formula; symmetry; system; method; remark; result; experimental value
BaSrAl2Ga2O8; P-3; (0001)-plane biaxial strain: +1%; WC; -; "total energy per atom referenced to zero strain 1.881 meV atom⁻¹; ⟨σ∥⟩ (tension positive) 2.100 GPa"; -
CsSnCl2Br; Cm; -; DFT (PBEsol); -; "harmonic mean of the directional hole effective masses 0.239 mₑ; arithmetic mean of the Voigt and Reuss shear moduli 5.00 GPa; aggregate Young's modulus Y (VRH) 13.41 GPa; ν_VRH 0.341; longitudinal sound velocity vl (polycrystalline) 2.358 km/s"; -
PtAsO2F6; Cmmm; -; r2SCAN+D3(BJ); -; average volume per atom 13 Å³/atom; -
MnPd2; C2/m; -; HSE06 hybrid DFT; not the ground state; "average DOS within approximately ±0.2 eV of the Fermi level 0.251 states/eV per atom; spin polarisation in the vicinity of the Fermi level -13.45 %; largest local spin magnetic moment μ_spin 4.469 μB"; MnPd2 (orthorhombic, Pnma): ordered moment = 4 μB (powder, for Mn, sample with 32 at% Mn, neutron diffraction)
Y2AgO2; I4/mmm; -; MACE-MPA-0 (machine-learned potential); -; bulk modulus 73 GPa; -
Zn3Cd2In2S8; F222; (001)-plane biaxial strain: -1.2%; HSEsol; -; "calculated lowest direct bandgap 2.318 eV; total energy per atom referenced to zero strain 1.471 meV atom⁻¹; ⟨σ∥⟩ (tension positive) -0.885 GPa"; -
YScAl2N4; C2/m; (010)-plane biaxial strain: +1.2%; DFT (PBEsol); without LO-TO splitting; maximum zone-center phonon frequency (no LO-TO splitting) 655 cm⁻¹; -
HfZrO4; P-4m2; periodic 1/1 multilayer; r2SCAN meta-GGA; doubtful: two programs disagree under PBEsol; total (electronic + ionic) dielectric constant 75; Hf0.5Zr0.5O2 (ferroelectric orthorhombic, Pca21): static permittivity = 40 (film, 10 nm, C-V measurement)